Computed values

At the PBE level, ZnMn<sub>3</sub>Te<sub>4</sub> in P-3m1, trigonal (using the CdMn<sub>3</sub>Te<sub>4</sub> cell parameters) shows a density of states within about 0.2 eV of the Fermi energy of 0.623 states/eV per atom, a spin polarization near E<sub>F</sub> of 3.35 % and a highest spin magnetic moment among all atomic sites of 3.923 μB.
According to PBE, C54 TiSi2 in Fddd (-2.4% biaxial strain in the (001) plane) has a density of states within about 0.2 eV of the Fermi energy of 0.370 states/eV per atom, a strain-induced change in total energy of 17.74 meV per atom and an average in-plane stress (tensile positive) of -8.985 GPa.
At the PBEsol level, Ag in Im-3m shows a density of states within about 0.2 eV of the Fermi energy of 0.279 states/eV per atom, a mean carrier speed at the Fermi energy of 13.73 10⁵ m/s, a second-order elastic constant C<sub>11</sub> of 109.3 GPa, a second-order elastic constant C<sub>12</sub> of 120.1 GPa and a second-order elastic constant C<sub>44</sub> of 67.60 GPa.
According to r2SCAN, RuPdNi<sub>2</sub>Ge<sub>4</sub> in Pm, monoclinic (+1.5% equibiaxial strain in (001), other strain components zero) has a density of states within about 0.2 eV of the Fermi energy of 0.358 states/eV per atom, a strain-induced change in total energy of 6.687 meV per atom and an average in-plane stress (tensile positive) of 4.942 GPa.
At the PBE level, FeCoPdNi in Pmmm, orthorhombic ((100)-plane biaxial strain: +3%) shows a density of states within about 0.2 eV of the Fermi energy of 0.670 states/eV per atom, a mean carrier speed at the Fermi energy of 3.797 10⁵ m/s, a spin polarization near E<sub>F</sub> of -52.28 % and a highest spin magnetic moment among all atomic sites of 2.858 μB.
At the PW91 level, WTi<sub>3</sub>Si<sub>4</sub> in Pm, monoclinic (ε_[100] = -1%, uniaxial) shows a density of states within about 0.2 eV of the Fermi energy of 0.566 states/eV per atom.
According to r2SCAN, Ca<sub>2</sub>RuNbO<sub>6</sub> in P4/mmm, tetragonal (at 1.5 gigapascals) has a density of states within about 0.2 eV of the Fermi energy of 0.138 states/eV per atom, a spin polarization near E<sub>F</sub> of -95.10 % and a highest spin magnetic moment among all atomic sites of 0.615 μB.
According to SCAN, PbSi3 in R3m has a density of states within about 0.2 eV of the Fermi energy of 0.054 states/eV per atom.
According to rVV10, SnSiTe in P4/nmm, tetragonal ((001)-plane biaxial strain: +2.4%) has a density of states within about 0.2 eV of the Fermi energy of 0.498 states/eV per atom and an average in-plane stress (tensile positive) of 2.061 GPa.
At the optB88-vdW level, LuSnAlC<sub>2</sub> in P-4m2, tetragonal shows a density of states within about 0.2 eV of the Fermi energy of 0.458 states/eV per atom.
At the revPBE level, Sr<sub>2</sub>HfMoN<sub>4</sub> in C2/m, monoclinic shows a density of states within about 0.2 eV of the Fermi energy of 0.502 states/eV per atom.
According to TPSS, MoSi<sub>3</sub>C<sub>4</sub> in P3m1, trigonal has a density of states within about 0.2 eV of the Fermi energy of 0.240 states/eV per atom.
At the rev-vdW-DF2 level, TiMoTe4 in P-6m2 (-3% biaxial strain in the (0001) plane) shows a density of states within about 0.2 eV of the Fermi energy of 0.394 states/eV per atom and an average in-plane stress (tensile positive) of -3.177 GPa.
According to PBEsol, ScTaPd<sub>6</sub> in P4/mmm, tetragonal (ε_[110] = +1.5%, uniaxial) (remark: doubtful) has a density of states within about 0.2 eV of the Fermi energy of 0.245 states/eV per atom.
According to PW91, TaSiCSn in Pmm2, orthorhombic (remark: doubtful) has a density of states within about 0.2 eV of the Fermi energy of 0.629 states/eV per atom and a mean carrier speed at the Fermi energy of 3.086 10⁵ m/s.
According to PBEsol, CoCu3 in Cmmm (+1.5% biaxial strain in the (001) plane) (remark: doubtful: the average over energy may be far from the value at the Fermi level itself, and can even change the other way) has a density of states within about 0.2 eV of the Fermi energy of 0.678 states/eV per atom and a spin polarization near E<sub>F</sub> of -48.04 %.
At the PBEsol level, RuPdPtNi in Pmmm, orthorhombic shows a density of states within about 0.2 eV of the Fermi energy of 1.516 states/eV per atom and a mean carrier speed at the Fermi energy of 2.958 10⁵ m/s.
At the revPBE level, AgInO2 in P3m1 (at 4 GPa) shows a density of states within about 0.2 eV of the Fermi energy of 0.357 states/eV per atom and a mean carrier speed at the Fermi energy of 1.236 10⁵ m/s.
At the PBEsol level, monteponite (CdO) (remark: doubtful) shows a density of states within about 0.2 eV of the Fermi energy of 0.051 states/eV per atom.
According to LDA, TaWCr<sub>2</sub>N<sub>2</sub> in P4mm, tetragonal (remark: doubtful) has a density of states within about 0.2 eV of the Fermi energy of 0.400 states/eV per atom.
At the vdW-DF2 level, Ca<sub>2</sub>BiTaO<sub>6</sub> in P4/mmm, tetragonal shows a density of states within about 0.2 eV of the Fermi energy of 0.103 states/eV per atom.
At the LDA+SOC level, ordered Ta<sub>0.5</sub>Nb<sub>0.5</sub>C in P-6m2, hexagonal (using the TaNbN<sub>2</sub> cell parameters) shows a density of states within about 0.2 eV of the Fermi energy of 0.502 states/eV per atom and a mean carrier speed at the Fermi energy of 4.485 10⁵ m/s.
At the PBE level, face-centered cubic Cu shows a density of states within about 0.2 eV of the Fermi energy of 0.304 states/eV per atom, a mean carrier speed at the Fermi energy of 10.91 10⁵ m/s, a VRH shear modulus G of 50.25 GPa, a Hill-averaged Young's modulus of 134.4 GPa, a second-order elastic constant C<sub>11</sub> of 173.0 GPa and a second-order elastic constant C<sub>12</sub> of 120.8 GPa. Experiment gives it a shear modulus of 48 GPa (fcc), a Young's modulus of 125 GPa (fcc), a C11 of 167 GPa (fcc, 300 K, electromagnetic acoustic resonance) and a C12 of 121.4 GPa (single crystal, 300 K).
According to PBEsol, VNiSi in F-43m (on the lattice of TaNiSi) has a density of states within about 0.2 eV of the Fermi energy of 1.401 states/eV per atom, a mean carrier speed at the Fermi energy of 1.194 10⁵ m/s, a spin polarization near E<sub>F</sub> of 87.63 % and a highest spin magnetic moment among all atomic sites of 0.867 μB.
At the AM05 level, CuSiSb<sub>2</sub> in P4/mmm, tetragonal (at 4 gigapascals) shows a density of states within about 0.2 eV of the Fermi energy of 0.483 states/eV per atom.
According to PBEsol, an atomically thin sheet of NbSe<sub>2</sub> (-1.2% in-plane biaxial strain) has a density of states within about 0.2 eV of the Fermi energy of 0.890 states/eV per atom, a strain-induced change in total energy of 3.914 meV per atom and an average in-plane stress σ<sub>2D</sub> (+ tensile, − compressive) of -1.577 N/m.
At the optB88-vdW level, ordered HfGe<sub>0.5</sub>Si<sub>0.5</sub>Te in P-4m2, tetragonal (+3% equibiaxial strain in (001), other strain components zero) (remark: doubtful) shows a density of states within about 0.2 eV of the Fermi energy of 0.103 states/eV per atom.
According to PBEsol, ScVSi<sub>2</sub> in Pmma, orthorhombic (at 2.5 gigapascals) has a density of states within about 0.2 eV of the Fermi energy of 0.884 states/eV per atom.
According to LDA, MnCo<sub>2</sub> in P-3m1, trigonal has a density of states within about 0.2 eV of the Fermi energy of 1.563 states/eV per atom and a mean carrier speed at the Fermi energy of 2.837 10⁵ m/s.
At the LDA level, PrHg2 in P6/mmm (remark: not the ground state; doubtful) shows a density of states within about 0.2 eV of the Fermi energy of 4.184 states/eV per atom, a mean carrier speed at the Fermi energy of 0.767 10⁵ m/s and a spin polarization near E<sub>F</sub> of 87.78 %.
According to PBEsol, CaMn<sub>2</sub>PAs in P3m1, trigonal (at 8 gigapascals) has a density of states within about 0.2 eV of the Fermi energy of 0.764 states/eV per atom, a spin polarization near E<sub>F</sub> of 19.93 % and a highest spin magnetic moment among all atomic sites of 2.507 μB.
At the PBEsol level, TaRh<sub>3</sub> in Pm-3m, cubic (using the TaCo<sub>3</sub> cell parameters) shows a density of states within about 0.2 eV of the Fermi energy of 0.396 states/eV per atom and a mean carrier speed at the Fermi energy of 6.772 10⁵ m/s.